First-principles data

According to r²SCAN, ScAu2 intermetallic (#139) (remark: metallic, and in good metals electrons carry most of the heat) has an electronic contribution to the thermal conductivity at 300 K (Wiedemann–Franz law) of 73 W m-1 K-1, a Pugh's ratio B/G of 2.56, a longitudinal speed of sound of 3.90 km s⁻¹, a shear-wave speed cs of 1.98 km s⁻¹, a mean acoustic wave velocity of 2.21 km s⁻¹, a Debye temperature of 250 K and a minimum lattice thermal conductivity κ_min of 0.63 W m-1 K-1.

At the r²SCAN level, rock-salt TiN (Fm-3m) (remark: metallic, and in good metals electrons carry most of the heat) shows an electronic contribution to the thermal conductivity at 300 K (Wiedemann–Franz law) of 44 W m-1 K-1, a Pugh's ratio B/G of 1.47, a longitudinal speed of sound of 10.2 km s⁻¹, a shear-wave speed cs of 6.11 km s⁻¹, a mean acoustic wave velocity of 6.76 km s⁻¹, a Debye temperature of 951 K and a minimum lattice thermal conductivity κ_min of 2.8 W m-1 K-1. In the lab, it shows a longitudinal speed of sound of 9.4 km/s (Brillouin scattering), a transverse speed of sound of 5.72 km/s (Brillouin scattering) and a Debye temperature of 636 K (B1, calorimetric, computed per mole of metal atoms only, low-temperature specific heat).

According to r²SCAN, PrAuIn intermetallic (#189) (remark: metallic, and in good metals electrons carry most of the heat) has an electronic contribution to the thermal conductivity at 300 K (Wiedemann–Franz law) of 15 W m-1 K-1, a Pugh's ratio B/G of 2.77, a longitudinal speed of sound of 3.48 km s⁻¹, a shear-wave speed cs of 1.72 km s⁻¹, a mean acoustic wave velocity of 1.93 km s⁻¹, a Debye temperature of 197 K and a minimum lattice thermal conductivity κ_min of 0.45 W m-1 K-1.

According to r²SCAN, SrPd2Zn3 intermetallic (#191) (remark: metallic, and in good metals electrons carry most of the heat) has an electronic contribution to the thermal conductivity at 300 K (Wiedemann–Franz law) of 59 W m-1 K-1, a Pugh's ratio B/G of 2.43, a longitudinal speed of sound of 4.28 km s⁻¹, a shear-wave speed cs of 2.20 km s⁻¹, a mean acoustic wave velocity of 2.47 km s⁻¹, a Debye temperature of 279 K and a minimum lattice thermal conductivity κ_min of 0.70 W m-1 K-1.

At the r²SCAN level, holmium cadmium germanide (Ho2CdGe2) (#127) (remark: metallic, and in good metals electrons carry most of the heat) shows an electronic contribution to the thermal conductivity at 300 K (Wiedemann–Franz law) of 19 W m-1 K-1, a Pugh's ratio B/G of 1.54, a longitudinal speed of sound of 4.18 km s⁻¹, a shear-wave speed cs of 2.46 km s⁻¹, a mean acoustic wave velocity of 2.73 km s⁻¹, a Debye temperature of 291 K and a minimum lattice thermal conductivity κ_min of 0.65 W m-1 K-1.

At the r2SCAN+rVV10 level, SrCuSb (P-6m2) (remark: metallic, and in good metals electrons carry most of the heat) shows a carrier thermal conductivity LσT at 300 K calculated with PBEsol of 15 W m-1 K-1, a Pugh's ratio B/G of 1.57, a longitudinal speed of sound of 4.21 km s⁻¹, a shear-wave speed cs of 2.47 km s⁻¹, a mean acoustic wave velocity of 2.74 km s⁻¹, a Debye temperature of 276 K and a minimum lattice thermal conductivity κ_min of 0.58 W m-1 K-1. In experiments on SrCuSb (P63/mmc), the longitudinal speed of sound is 4.237 km/s (polycrystal, 295 K, ultrasonic pulse), the transverse speed of sound is 2.5 km/s (polycrystal, 295 K, ultrasonic pulse), the mean speed of sound is 2.8 km/s (polycrystal, 99% dense, 295 K, sing-around ultrasonics) and the Debye temperature is 279 K (polycrystal, from elastic constants, from room-temperature ultrasonic sound velocities).

At the r²SCAN level, A15 V3As (#223) (remark: metallic, and in good metals electrons carry most of the heat) shows a carrier thermal conductivity LσT at 300 K calculated with PBEsol of 12 W m-1 K-1, a Pugh's ratio B/G of 1.77, a longitudinal speed of sound of 7.09 km s⁻¹, a shear-wave speed cs of 4.02 km s⁻¹, a mean acoustic wave velocity of 4.47 km s⁻¹, a Debye temperature of 566 K and a minimum lattice thermal conductivity κ_min of 1.5 W m-1 K-1.

According to r²SCAN, vanadium silver gallium carbide (V4AgGaC2) (#187) (remark: metallic, and in good metals electrons carry most of the heat) has an electronic contribution to the thermal conductivity at 300 K (Wiedemann–Franz law) of 25 W m-1 K-1, a Pugh's ratio B/G of 1.81, a longitudinal speed of sound of 6.64 km s⁻¹, a shear-wave speed cs of 3.75 km s⁻¹, a mean acoustic wave velocity of 4.17 km s⁻¹, a Debye temperature of 540 K and a minimum lattice thermal conductivity κ_min of 1.5 W m-1 K-1.

At the r²SCAN level, Hf5TiC6 (C2/m) (remark: metallic, and in good metals electrons carry most of the heat) shows an electronic contribution to the thermal conductivity at 300 K (Wiedemann–Franz law) of 49 W m-1 K-1, a Pugh's ratio B/G of 1.28, a longitudinal speed of sound of 6.58 km s⁻¹, a shear-wave speed cs of 4.07 km s⁻¹, a mean acoustic wave velocity of 4.49 km s⁻¹, a Debye temperature of 581 K and a minimum lattice thermal conductivity κ_min of 1.6 W m-1 K-1.

According to r²SCAN, tantalum ruthenium germanide (TaRuGe) (#187) (remark: metallic, and in good metals electrons carry most of the heat) has an electronic contribution to the thermal conductivity at 300 K (Wiedemann–Franz law) of 25 W m-1 K-1, a Pugh's ratio B/G of 2.52, a longitudinal speed of sound of 5.31 km s⁻¹, a shear-wave speed cs of 2.70 km s⁻¹, a mean acoustic wave velocity of 3.03 km s⁻¹, a Debye temperature of 363 K and a minimum lattice thermal conductivity κ_min of 0.97 W m-1 K-1.

At the r²SCAN level, barium magnesium silver silicide (BaMg2AgSi) (#107) (remark: metallic, and in good metals electrons carry most of the heat) shows an electronic contribution to the thermal conductivity at 300 K (Wiedemann–Franz law) of 32 W m-1 K-1, a Pugh's ratio B/G of 1.72, a longitudinal speed of sound of 4.42 km s⁻¹, a shear-wave speed cs of 2.53 km s⁻¹, a mean acoustic wave velocity of 2.81 km s⁻¹, a Debye temperature of 285 K and a minimum lattice thermal conductivity κ_min of 0.61 W m-1 K-1.

At the r²SCAN level, IrIn2 (I4/mcm) (remark: metallic, and in good metals electrons carry most of the heat) shows a carrier thermal conductivity LσT at 300 K calculated with PBEsol of 42 W m-1 K-1, a Pugh's ratio B/G of 2.14, a longitudinal speed of sound of 3.58 km s⁻¹, a shear-wave speed cs of 1.92 km s⁻¹, a mean acoustic wave velocity of 2.15 km s⁻¹, a Debye temperature of 235 K and a minimum lattice thermal conductivity κ_min of 0.56 W m-1 K-1.

According to r²SCAN, Pt5AgP (P4/mmm) (remark: metallic, and in good metals electrons carry most of the heat) has an electronic thermal conductivity at 300 K from the Wiedemann–Franz law (PBEsol+SOC) of 27 W m-1 K-1, a Pugh's ratio B/G of 3.88, a longitudinal speed of sound of 4.18 km s⁻¹, a shear-wave speed cs of 1.83 km s⁻¹, a mean acoustic wave velocity of 2.07 km s⁻¹, a Debye temperature of 247 K and a minimum lattice thermal conductivity κ_min of 0.70 W m-1 K-1.

According to r²SCAN, yttrium zirconium indium nitride (Y2ZrInN) (#123) (remark: metallic, and in good metals electrons carry most of the heat) has a carrier thermal conductivity LσT at 300 K calculated with PBEsol of 18 W m-1 K-1, a Pugh's ratio B/G of 1.55, a longitudinal speed of sound of 5.51 km s⁻¹, a shear-wave speed cs of 3.25 km s⁻¹, a mean acoustic wave velocity of 3.60 km s⁻¹, a Debye temperature of 389 K and a minimum lattice thermal conductivity κ_min of 0.88 W m-1 K-1.

According to r²SCAN, NbRh2Pd intermetallic (#123) (remark: metallic, and in good metals electrons carry most of the heat) has an electronic contribution to the thermal conductivity at 300 K (Wiedemann–Franz law) of 37 W m-1 K-1, a Pugh's ratio B/G of 2.08, a longitudinal speed of sound of 6.03 km s⁻¹, a shear-wave speed cs of 3.26 km s⁻¹, a mean acoustic wave velocity of 3.64 km s⁻¹, a Debye temperature of 442 K and a minimum lattice thermal conductivity κ_min of 1.2 W m-1 K-1.

According to r²SCAN, hafnium gallium phosphide (Hf4GaP) (#97) (remark: metallic, and in good metals electrons carry most of the heat) has an electronic contribution to the thermal conductivity at 300 K (Wiedemann–Franz law) of 24 W m-1 K-1, a Pugh's ratio B/G of 1.40, a longitudinal speed of sound of 4.79 km s⁻¹, a shear-wave speed cs of 2.90 km s⁻¹, a mean acoustic wave velocity of 3.20 km s⁻¹, a Debye temperature of 360 K and a minimum lattice thermal conductivity κ_min of 0.84 W m-1 K-1.

According to r²SCAN, ScRh2Cu intermetallic (#123) (remark: metallic, and in good metals electrons carry most of the heat) has an electronic contribution to the thermal conductivity at 300 K (Wiedemann–Franz law) of 28 W m-1 K-1, a Pugh's ratio B/G of 2.72, a longitudinal speed of sound of 5.36 km s⁻¹, a shear-wave speed cs of 2.66 km s⁻¹, a mean acoustic wave velocity of 2.99 km s⁻¹, a Debye temperature of 366 K and a minimum lattice thermal conductivity κ_min of 1.0 W m-1 K-1.

According to r²SCAN, B19 WIr (#51) (remark: metallic, and in good metals electrons carry most of the heat) has an electronic contribution to the thermal conductivity at 300 K (Wiedemann–Franz law) of 62 W m-1 K-1, a Pugh's ratio B/G of 1.84, a longitudinal speed of sound of 5.43 km s⁻¹, a shear-wave speed cs of 3.05 km s⁻¹, a mean acoustic wave velocity of 3.39 km s⁻¹, a Debye temperature of 411 K and a minimum lattice thermal conductivity κ_min of 1.1 W m-1 K-1.

According to r²SCAN, yttrium platinum germanide (YPt3Ge) (#99) (remark: metallic, and in good metals electrons carry most of the heat) has an electronic contribution to the thermal conductivity at 300 K (Wiedemann–Franz law) of 40 W m-1 K-1, a Pugh's ratio B/G of 2.49, a longitudinal speed of sound of 3.90 km s⁻¹, a shear-wave speed cs of 2.00 km s⁻¹, a mean acoustic wave velocity of 2.24 km s⁻¹, a Debye temperature of 251 K and a minimum lattice thermal conductivity κ_min of 0.63 W m-1 K-1.

According to r²SCAN, half-Heusler MgCuSn (remark: metallic, and in good metals electrons carry most of the heat) has an electronic contribution to the thermal conductivity at 300 K (Wiedemann–Franz law) of 130 W m-1 K-1, a Pugh's ratio B/G of 1.87, a longitudinal speed of sound of 4.65 km s⁻¹, a shear-wave speed cs of 2.60 km s⁻¹, a mean acoustic wave velocity of 2.89 km s⁻¹, a Debye temperature of 319 K and a minimum lattice thermal conductivity κ_min of 0.75 W m-1 K-1.

According to r²SCAN, NbIr7 intermetallic (#225) (remark: metallic, and in good metals electrons carry most of the heat) has an electronic contribution to the thermal conductivity at 300 K (Wiedemann–Franz law) of 64 W m-1 K-1, a Pugh's ratio B/G of 1.57, a longitudinal speed of sound of 5.64 km s⁻¹, a shear-wave speed cs of 3.31 km s⁻¹, a mean acoustic wave velocity of 3.67 km s⁻¹, a Debye temperature of 448 K and a minimum lattice thermal conductivity κ_min of 1.1 W m-1 K-1.

According to r²SCAN, lithium terbium copper phosphide (LiTbCu2P2) (#164) (remark: metallic, and in good metals electrons carry most of the heat) has an electronic contribution to the thermal conductivity at 300 K (Wiedemann–Franz law) of 20 W m-1 K-1, a Pugh's ratio B/G of 1.51, a longitudinal speed of sound of 5.22 km s⁻¹, a shear-wave speed cs of 3.10 km s⁻¹, a mean acoustic wave velocity of 3.43 km s⁻¹, a Debye temperature of 414 K and a minimum lattice thermal conductivity κ_min of 1.0 W m-1 K-1.

At the r²SCAN level, Ti4GeC2Sb (P-6m2) (remark: metallic, and in good metals electrons carry most of the heat) shows an electronic contribution to the thermal conductivity at 300 K (Wiedemann–Franz law) of 31 W m-1 K-1, a Pugh's ratio B/G of 1.70, a longitudinal speed of sound of 6.77 km s⁻¹, a shear-wave speed cs of 3.89 km s⁻¹, a mean acoustic wave velocity of 4.32 km s⁻¹, a Debye temperature of 532 K and a minimum lattice thermal conductivity κ_min of 1.4 W m-1 K-1.

According to r²SCAN, ZrGeTe (#129) (remark: metallic, and in good metals electrons carry most of the heat) has an electronic contribution to the thermal conductivity at 300 K (Wiedemann–Franz law) of 38 W m-1 K-1, a Pugh's ratio B/G of 1.15, a longitudinal speed of sound of 3.54 km s⁻¹, a shear-wave speed cs of 2.24 km s⁻¹, a mean acoustic wave velocity of 2.47 km s⁻¹, a Debye temperature of 255 K and a minimum lattice thermal conductivity κ_min of 0.54 W m-1 K-1.